Simulation summary

We ran r²SCAN on Br1 I2 P3 Zn6 (space group No. 157) and found that its volume is 25.6 Å³/atom.
We ran revTPSS on B-niobium pentoxide and found that its computed widest gap near the Fermi level is 2.646 eV and its computed gap between filled and empty levels is 2.646 eV. Experimentally, Nb2O5 (U3O8 type) has a band gap of 3.3 eV.
When a neutral vacancy on the Ti sublattice (site 2 of 2) in ordered Zr0.5Ti0.5N (space group No. 12) (24-atom cell) is calculated with PBEsol, the mean outward shift of the defect site's first shell of neighbours is 0.119 Å and the largest shift of a host atom is 0.148 Å.
When MnP-type PdGe (space group Pnma) is calculated with PBEsol, the density of states within about 0.2 eV of the Fermi level is 0.254 states/eV per atom.
We ran PBEsol on Ag1 Cu1 Zr4 (100) (space group No. 12) (22.7 Å film) and found that its mean distance to the nearest neighbour is 2.850 Å, its distance between the film's outermost nuclei is 20.61 Å and its shortest distance between two atoms is 2.748 Å.
When the (11-20) surface of Zn2STe (space group P3m1) (4.0 Å film) is calculated with HSE03, the computed smallest direct gap is 3.692 eV.
When an In dopant on a Zn site (site 2 of 2) in ordered Mg0.25Zn0.75O (space group No. 121) (1 in 12) is calculated with PBEsol+D3(BJ), the computed widest gap near the Fermi level is 0.903 eV and the computed gap between filled and empty levels is 0.000 eV. Experimentally, Mg0.25Zn0.75O (alloy, wurtzite, P63mc) has a band gap of 3.8 eV (film, 300 K, optical absorption).
When GeSiS2O2 (space group C2) is calculated with PBE, the volume is 20.0 Å³/atom.
When a neutral Br self-interstitial in Br1 K1 O3 (space group No. 160) (45-atom cell) is calculated with LDA, the net spin moment of the cell is 1 μB and the largest spin moment on one atom is 0.411 μB.
We ran LDA on O8 Si1 Ti3 (space group No. 115) and found that its volume is 21.8 Å³/atom.
We ran HSE06@PBE on Bi4 Ge1 Te7 (space group No. 164) and found that its computed widest gap near the Fermi level is 0.679 eV and its computed gap between filled and empty levels is 0.679 eV. Experimentally, Bi4 Ge1 Te7 (P-3m1) has a band gap of 0.22 eV (0 K).
We ran PBEsol on the (010) surface of GeSiO4 (space group Cmmm) (15.3 Å film) and found that its ionization potential is 7.71 eV.
We ran PBE on ordered Mg0.5Cd0.5S (11-20) (space group No. 156) (6.2 Å film) and found that its mean distance to the nearest neighbour is 2.436 Å, its distance between the film's outermost nuclei is 4.455 Å and its shortest distance between two atoms is 2.387 Å.
When a two-dimensional crystal of S2 Se2 Ti1 W1 (space group No. 8) (1 layer) is calculated with PBE+D3(BJ), the density of states within about 0.2 eV of the Fermi level is 0.447 states/eV per atom.
When Ga1 Ni2 Sb1 (space group No. 31) is calculated with PBEsol, the lattice constant a is 3.665 Å, the lattice constant b is 5.513 Å, the lattice constant c is 5.834 Å, the density is 8.701 g/cm³, the mean distance to the nearest neighbour is 2.421 Å and the shortest distance between two atoms is 2.383 Å.
When sodium hexafluoroarsenate (NaAsF6) (space group No. 225) is calculated with HSE06, the computed smallest direct gap is 7.582 eV.
When an As dopant on a C site (site 2 of 6) in C2 Nb1 Si1 (space group No. 156) (1 in 18) is calculated with AM05, the density of states within about 0.4 eV of the Fermi level is 0.382 states/eV per atom.
When a neutral O vacancy (4-fold site) in Na3BiO4 (space group P2/c) (32-atom cell) is calculated with HSE06+D3(BJ) (remark: doubtful), the computed widest gap near the Fermi level is 1.501 eV. When undoped Na3BiO4 (monoclinic, P2/c) is measured, the band gap is 2.61 eV (powder).
When Ga substituting for Si in willemite-II Si3N4 (space group I-43d) (1 in 12) is calculated with r²SCAN, the lattice constant a is 6.489 Å, the mean distance from the doped site to its 4 nearest neighbours is 1.904 Å and the change in volume per atom is 2.203 %.
When D023-ZrGa3 (100) (10.0 Å film) is calculated with WC, the work function is 3.90 eV.
When B1 holmium monosulfide (110) (3.9 Å film) is calculated with PBE (remark: doubtful), the density of states within about 0.2 eV of the Fermi level is 1.978 states/eV per atom.
We ran MACE-MPA-0+D3(BJ) (machine-learned potential) on a two-dimensional crystal of ordered W0.5Mo0.5SSe (space group No. 8) (1 layer) and found that its cleavage energy is 0.51 J/m2.
When a sheet of W3SeS5 is calculated with PBEsol (remark: doubtful), the electron affinity is 3.86 eV.
We ran PBE on Ga2 In2 Sr1 (space group No. 44) and found that its formation energy is -0.32 eV/atom.